First-principles data

Crystal & Space group & Case & Theory & Remark & Result & expt. \\
\hline
HfSeTe & - & free-standing 2D crystal, biaxially strained in plane by +3.6% & optB88-vdW & - & CBM depth below vacuum 5.08 eV & - \\
CoO2Zn & P-6m2, no. 187 & - & LDA & - & electronic density of states near the Fermi level (within about 0.2 eV) 0.571 states/eV per atom; spin polarisation near the Fermi level -68.77 %; maximum atom-resolved spin moment 2.396 μ_B & - \\
KLi2NaSe2 & P4mm, no. 99 & biaxially strained by -1% in the (001) plane & PBE & without LO-TO splitting & highest Γ-point phonon frequency 376 cm⁻¹ & - \\
BaHf2O6Sr & P4/mmm, no. 123 & +2% strain along the [010] axis, no transverse cell relaxation & SevenNet-0 (machine-learned potential) & - & E_strained − E_unstrained 5.122 meV per atom; σ_uniaxial (tensile > 0) 5.561 GPa & - \\
cubic barium zirconate & Pm-3m, no. 221 & uniaxial strain ε = -0.8% along [110] & vdW-DF-cx & doubtful & hole effective mass (harmonic mean over directions) 1.181 m_0 & - \\
niobium oxytrichloride (NbOCl3) & P-42_1m, no. 113 & uniaxial strain ε = +2.4% along [100] & r2SCAN+D3(BJ) & - & lattice parameter c 3.878 Å; calculated density 3.088 g cm⁻³; average nearest-neighbor distance ⟨dNN⟩ 2.135 Å; shortest center-to-vertex distance in the Nb coordination polyhedron 1.783 Å; largest Nb–ligand distance in the first coordination shell 1.783 Å; avg. transverse strain εT -0.618 % & unstrained NbOCl3 (P-421m): a = 10.896, c = 3.948 Å (diffraction); unstrained NbOCl3 (P42/mnm): density 3.05 g/cm³ \\
AlAs3Ga2 & Imm2, no. 44 & - & SevenNet-0 (machine-learned potential) & - & volume per atom 23.7 Å3/atom & - \\
C2Ge3Sn7 & P3m1, no. 156 & - & TPSS & doubtful: it includes the strain energy of another functional's geometry & E_form 0.49 eV per atom & - \\
SSeSi & P3m1, no. 156 & - & PBE+D3(BJ) & - & K0 45 GPa & - \\
NbSb2 & C2/m & -3.6% biaxial strain in the (010) plane, other dimensions held & r2SCAN & - & theoretical VBM–CBM gap 0.00 eV & - \\
Ge4Si5C3 & P3m1 & - & r2SCAN+D3(BJ) & - & volume per atom 16.8 Å3/atom & - \\
NiWO4 & P2/c & +2.4% uniaxial strain along [100], other dimensions held & PBE & - & hole effective mass (harmonic mean over directions) 2.571 m_0; maximum atom-resolved spin moment 1.568 μ_B; E_strained − E_unstrained 3.637 meV per atom; σ_uniaxial (tensile > 0) 4.865 GPa & NiWO4 (P2/c): ordered moment 2.25 μB (for Ni, by neutron diffraction, on a single crystal) \\
O8RuV3 & Cmmm, no. 65 & - & CHGNet 0.3.0 (machine-learned potential) & doubtful: it relaxed to a cell whose proportions differ from the given one's by over 8% & K0 185 GPa & - \\
GdLaO2S & P3m1, no. 156 & - & MACE-MPA-0 (machine-learned potential) & - & elastic stiffness coefficient c44 62.58 GPa; Hill-averaged Poisson ratio 0.281; speed of sound (longitudinal, polycrystalline) 5.228 km s⁻¹; aggregate shear-wave velocity VS 2.888 km s⁻¹; elastic-constant Debye temperature TD 361.4 K & - \\
Au2Ca2Pb & P4/mbm, no. 127 & - & r2SCAN & - & volume per atom 25.1 Å3/atom & volume 24.72 Å³/atom (293 K, diffraction) \\
monoclinic Cr3Te4 & - & biaxially strained by -1% in the (010) plane & PET-OMat-S (machine-learned potential) & - & volume per atom 24.6 Å3/atom & - \\
elpasolite (dipotassium sodium hexafluoroaluminate) & - & biaxially strained by +0.75% in the (111) plane & PBE & - & volume per atom 14.2 Å3/atom & unstrained K2NaAlF6 (Fm-3m): volume 13.36 Å³/atom (diffraction) \\
Al4IrNiRh2 & Pmm2, no. 25 & - & LDA & doubtful: it includes the strain energy of another functional's geometry & E_form -0.94 eV per atom & - \\
Cl4CsIn & P4_2/nmc, no. 137 & P = 4 GPa & PBEsol & - & electron effective mass 0.47 m_0 & - \\
Cd3Pb3S2Se4 & P4mm, no. 99 & - & r2SCAN & - & volume per atom 25.6 Å3/atom & - \\
MgO2Zn & P-4m2, no. 115 & -3% equibiaxial strain in (001), other strain components zero & PBEsol0 & - & theoretical VBM–CBM gap 4.63 eV & Mg0.5Zn0.5O (alloy): band gap 4.5 eV (film, metastable solid solution) \\
wurtzite InN & P63mc & - & PBE & - & volume per atom 16.1 Å3/atom & volume 15.39 Å³/atom (diffraction) \\
HfSi8TiV2 & Cm, no. 8 & - & PBEsol & - & volume per atom 13.8 Å3/atom & - \\
CdI2-type hafnium disulfide & - & +2% strain along the [11-20] axis, no transverse cell relaxation & GW (G₀W₀@PBE) & - & theoretical VBM–CBM gap 1.88 eV & unstrained HfS2 (P-3m1): band gap 1.96 eV (indirect) \\
monoclinic sodium hydroxide & - & uniaxial strain ε = -1% along [100] & PBE & without LO-TO splitting & highest Γ-point phonon frequency 3716 cm⁻¹ & - \\
TaSe2 & P63/mmc & - & PBE+D3(BJ) & - & volume per atom 20.9 Å3/atom & volume 21.58 Å³/atom (diffraction) \\
MoSnTe4 & P2_1/m, no. 11 & - & PBE+D3(BJ) & - & volume per atom 26.8 Å3/atom & - \\
TaNbC2 & P4/mmm & - & PET-OMat-S (machine-learned potential) & - & volume per atom 11.3 Å3/atom & - \\
CuIn2 & Fm-3m, no. 225 & +1.6% strain along the [001] axis, no transverse cell relaxation & PET-OMat-S (machine-learned potential) & without LO-TO splitting & highest Γ-point phonon frequency 137 cm⁻¹ & - \\
CdO6Sn4Zn & Cm, no. 8 & - & PBE & - & volume per atom 17.9 Å3/atom & - \\
rutile tungsten dioxide & - & - & r2SCAN+SOC & - & electronic density of states near the Fermi level (within about 0.2 eV) 0.229 states/eV per atom & - \\
ScInN2 & R-3m & +1.5% uniaxial strain along [0001], other dimensions held & PBE & - & lowest zone-center optical phonon frequency (negative if imaginary) 115.3 cm⁻¹; average ε∞ 9.381 & - \\